## olivine-type Mg2SnSe4
r2SCAN+rVV10 results
cell volume per atom: 25.0 Å3/atom

## rock-salt ZrC in Fm-3m
r²SCAN results
cell volume per atom: 13.1 Å3/atom
experiment: volume = 12.98 Å³/atom (298 K, diffraction)

## BaI2·2H2O in C2/c
r²SCAN results
cell volume per atom: 18.9 Å3/atom

## antifluorite dirhodium phosphide
r²SCAN results
cell volume per atom: 13.9 Å3/atom
experiment: volume = 13.90 Å³/atom (diffraction)

## monoclinic GeAs in C2/m
rev-vdW-DF2 results
cell volume per atom: 23.7 Å3/atom

## intermetallic LaPt2 in Cmmm
r²SCAN results
cell volume per atom: 22.9 Å3/atom
experiment: LaPt2 (Fd-3m): volume = 19.58 Å³/atom (diffraction)

## V8Mn2Fe in C2/m
r²SCAN results
cell volume per atom: 12.7 Å3/atom

## intermetallic Ti3Nb3Sn2 in R32
r²SCAN results
cell volume per atom: 18.3 Å3/atom

## scandium zirconium nitride ScZr3N in Pm-3m
r²SCAN results
cell volume per atom: 19.1 Å3/atom

## cubic gallium(III) arsenide
r²SCAN results
cell volume per atom: 22.7 Å3/atom
experiment: volume = 22.59 Å³/atom (diffraction)

## La3Ag4Sn4 in Immm, no spin
r²SCAN results
cell volume per atom: 25.4 Å3/atom

## Ge2VO6 in C2/c
r2SCAN+U results
cell volume per atom: 12.6 Å3/atom

## strontium scandium oxide Sr2Sc2O5 in C2/m
r²SCAN results
cell volume per atom: 14.8 Å3/atom

## ordered Sr0.5Ca0.5ClF in P4/nmm
r²SCAN results
cell volume per atom: 18.4 Å3/atom

## vanadium gallium carbide V3Ga2C in P4_132
r²SCAN results
cell volume per atom: 12.0 Å3/atom

## yttrium gallium sulfide Y3GaS6 in Cmc2_1
r²SCAN results
cell volume per atom: 22.9 Å3/atom

## wurtzite-derived Mg2PN3
r²SCAN results
cell volume per atom: 10.8 Å3/atom
experiment: volume = 10.87 Å³/atom (diffraction)

## rubidium gallium fluoride Rb3GaF6 in Fm-3m
r2SCAN+rVV10 results
cell volume per atom: 18.0 Å3/atom

## α-gallium(II) telluride
r2SCAN+rVV10 results
cell volume per atom: 30.4 Å3/atom
experiment: volume = 29.94 Å³/atom (diffraction)

## scandium palladium boride ScPd2B in P6_222
r²SCAN results
cell volume per atom: 14.9 Å3/atom

## intermetallic Mn3Ir in P6_3/mmc
r²SCAN results
cell volume per atom: 14.1 Å3/atom

## Ba2TiOF6 in Cc
r²SCAN results
cell volume per atom: 15.6 Å3/atom
experiment: volume = 15.49 Å³/atom (diffraction)

## barium neodymium ruthenium oxide Ba2NdRuO6 in C2/m
r²SCAN results
cell volume per atom: 15.4 Å3/atom

## silver beryllium tin telluride Ag2BeSnTe4 in I-42m
r²SCAN results
cell volume per atom: 30.4 Å3/atom